First-principles data

| Crystal | Symmetry | Case | Method | Remark | Result | measured |
|---|---|---|---|---|---|---|
| CaC₂N₂S₂ | C2/c, monoclinic | - | DFT-HSE06 | - | computed direct gap E_g,dir 4.823 eV | - |
| Sn3Pb | I-42d | - | GAM | doubtful: the k-mesh, or the interpolation on it, may be too coarse | DOS near E_F (about ±0.2 eV) 0.627 states/eV per atom | - |
| silicon monotelluride | C2, monoclinic | uniaxial [100] strain of +1% | HSE06+D3 | - | computed direct gap E_g,dir 1.122 eV; total energy per atom referenced to zero strain 0.678 meV/atom; stress along the uniaxial loading direction (positive for tension) 0.258 GPa | - |
| InGaCl₆ | C2, monoclinic | - | vdW-DF2 | - | electron band mass 0.52 m_0 | - |
| CsIn₅S₈ | C2/m, monoclinic | - | DFT-HSE06 | - | computed direct gap E_g,dir 2.407 eV | - |
| MgZn₆S₆Se | R3m, rhombohedral | (0001) biaxial strain, ε = -2% | DFT-HSE06 | - | computed band gap 2.77 eV | - |
| LaAgTiO₄ | P4/nmm, tetragonal | - | DFT-PBEsol | - | electron band mass 0.64 m_0 | - |
| CuAgCrO₄ | I-4, tetragonal | - | PET-MAD-S 1.6 (machine-learned potential) | - | lowest zone-centre optic mode frequency (negative when imaginary) 65.24 1/cm | - |
| Ga₃Se₂S | P3m1, trigonal | - | r²SCAN+D3(BJ) | - | hole effective mass (harmonic mean over directions) 0.364 m_0; G_VRH 20.34 GPa; Young's modulus E in the Hill approximation 51.41 GPa; single-crystal elastic constant C11 108.3 GPa; single-crystal elastic constant C12 29.28 GPa | - |
| C₁₂H₆Se₆ | C2/c, monoclinic | - | DFT (LDA) | - | V/N 14.0 Å3/atom | volume = 16.01 Å³/atom (295 K, diffraction) |
| Fe6CoPt2Ni | P4mm | - | DFT-PBEsol | - | DOS near E_F (about ±0.2 eV) 0.844 states/eV per atom; electron spin polarization in an energy window around E_F -46.33 %; max. atomic spin moment m_s 2.900 μB | - |
| SrCaP4 | C2 | at 2 GPa | DFT-PBEsol | doubtful: the k-mesh, or the interpolation on it, may be too coarse | DOS near E_F (about ±0.2 eV) 0.260 states/eV per atom | - |
| Nb₈Ru | I4/mmm, tetragonal | uniaxial [100] strain of +1% | vdW-DF-C09 | - | DOS near E_F (about ±0.2 eV) 0.960 states/eV per atom | - |
| Ti2Ru4Ni2Al3Si | I4mm | -3% biaxial strain in the (001) plane | DFT-r2SCAN | - | DOS near E_F (about ±0.4 eV) 0.408 states/eV per atom; total energy per atom referenced to zero strain 34.75 meV/atom; average in-plane stress (tensile positive) -14.36 GPa | - |
| Ga₂Al₆N₄Sb₃As | Cm, monoclinic | uniaxial [010] strain of +1.5% | PET-OMAD-S (machine-learned potential) | - | V/N 18.1 Å3/atom | - |
| fcc Ir | Fm-3m | - | rMS-RPBEl | - | DOS near E_F (about ±0.2 eV) 0.868 states/eV per atom; average band velocity magnitude at E_F 8.171 10⁵ m/s | - |